DFT results

Formula, Symmetry, Theory, Mean atomic volume [Å^3/atom], measured
dolomite (calcium magnesium dicarbonate), -, HSE06+D3, 10.5, "volume = 10.67 Å³/atom (297 K, diffraction)"
Tl4Ta2S11, P-1, vdW-DF-cx, 25.0, volume = 25.74 Å³/atom (diffraction)
hcp scandium, No. 194, vdW-DF-cx, 23.7, volume = 25.00 Å³/atom (diffraction)
Rb3Nb2AsSe11, No. 9, AM05, 30.6, volume = 29.12 Å³/atom (diffraction)
"cobalt(II,III) sulfide", No. 227, vdW-DF3-opt2, 14.1, volume = 14.84 Å³/atom (diffraction)
monoclinic sodium metathioantimonite, No. 15, rev-vdW-DF2, 23.8, NaSbS2 (P-1): volume = 23.95 Å³/atom (diffraction)
double perovskite cesium sodium iron chloride, -, r2SCAN+U+rVV10, 27.0, "volume = 27.64 Å³/atom (300 K, diffraction)"
A15 Nb3Pb, Pm-3n, MS2, 18.9, volume = 18.96 Å³/atom (diffraction)
pyrope garnet Mg3Al2Si3O12, -, rVV10, 9.7, volume = 9.40 Å³/atom (diffraction)
BiSbTeSe2, No. 160, HSE06+D3, 27.8, -
Ba3Tb2P4S16, No. 60, HSE06+D3, 23.8, "volume = 24.74 Å³/atom (293 K, diffraction)"
uranium diarsenide, No. 129, r2SCAN0, 22.5, volume = 21.15 Å³/atom (diffraction)
half-Heusler TiPtSn, No. 216, "PET-OMATPES (a learned potential that was trained on r2SCAN), at its own relaxed structure and not DFT's", 19.8, volume = 19.48 Å³/atom (diffraction)
beta-pyrochlore KOs2O6, -, revPBE+D3, 14.6, volume = 14.25 Å³/atom (diffraction)
alpha-ThC2, C2/c, r2SCAN+rVV10, 15.5, volume = 14.69 Å³/atom (diffraction)
β-pyrochlore RbOs2O6, -, revTPSS, 14.6, "volume = 14.37 Å³/atom (300 K, diffraction)"
chalcopyrite CdSnAs2, I-42d, LAK, 30.1, -
Ba2In2Se5, Pbca, AM05, 30.9, volume = 30.57 Å³/atom (diffraction)
pyrophanite (manganese metatitanate), -, vdW-DF2, 11.4, volume = 10.89 Å³/atom (diffraction)
CuNb3O8, P21/c, optB86b-vdW, 11.6, volume = 11.67 Å³/atom (diffraction)
cubic caesium lead chloride, -, vdW-DF2, 38.9, volume = 35.22 Å³/atom (diffraction)
zinc-blende gallium monoarsenide, No. 216, OFR2, 22.5, volume = 22.59 Å³/atom (diffraction)
face-centered cubic aluminium, -, SCAN, 16.1, volume = 16.41 Å³/atom (diffraction)
CsDyCdSe3, Cmcm, vdW-DF2, 34.5, "volume = 31.00 Å³/atom (153 K, diffraction)"